Simulation summary

- In2Ga4Te5Se, substitutional antimony on the tellurium site (Sb_Te) (site 3 of 5) in a sheet, 1-in-15 replacement: HSE12 calculated largest energy gap near the Fermi level 1.685 eV, total magnetization of the cell 1 Bohr magnetons, maximum local spin moment 0.283 Bohr magnetons
- MgZn2Se2Te [P3m1], substitutional arsenic on the selenium site (As_Se) (site 4 of 4), 1-in-12 replacement: HSE06 calculated largest energy gap near the Fermi level 1.637 eV, calculated highest occupied to lowest unoccupied eigenvalue gap 0.000 eV
- Ga2AlP2As [Pmm2]: HSE06 calculated largest energy gap near the Fermi level 1.982 eV, calculated highest occupied to lowest unoccupied eigenvalue gap 1.982 eV
- Ga5AlP2As4 [P3m1], substitutional carbon on the phosphorus site (C_P) (site 2 of 2), 1-in-8 replacement: HSE06 calculated largest energy gap near the Fermi level 1.434 eV, calculated highest occupied to lowest unoccupied eigenvalue gap 0.000 eV
- RbNiInCl6 [P312], neutral Cl interstitial, 27-atom cell: HSE06 calculated largest energy gap near the Fermi level 2.987 eV, calculated highest occupied to lowest unoccupied eigenvalue gap 1.403 eV, total magnetization of the cell 7 Bohr magnetons, maximum local spin moment 1.663 Bohr magnetons
- SrAg2GeS4 [I222], substitutional sodium on the silver site (Na_Ag), 1-in-8 replacement: HSE06 calculated largest energy gap near the Fermi level 1.628 eV, calculated highest occupied to lowest unoccupied eigenvalue gap 1.628 eV [expt.: undoped SrAg2GeS4 (tetragonal Ag2BaGeS4 type, I-42m): band gap 1.73 eV (powder, diffuse reflectance)]
- InGa5AlSb7 [Cm], Sn substituting for Sb (site 4 of 7), 1 in 21: HSE06 calculated largest energy gap near the Fermi level 0.503 eV, calculated highest occupied to lowest unoccupied eigenvalue gap 0.000 eV
- CsKAgSb [P21/m], neutral silver-on-potassium antisite defect (Ag_K), 32-atom host supercell: r2SCAN+rVV10 calculated largest energy gap near the Fermi level 1.060 eV, calculated highest occupied to lowest unoccupied eigenvalue gap 1.060 eV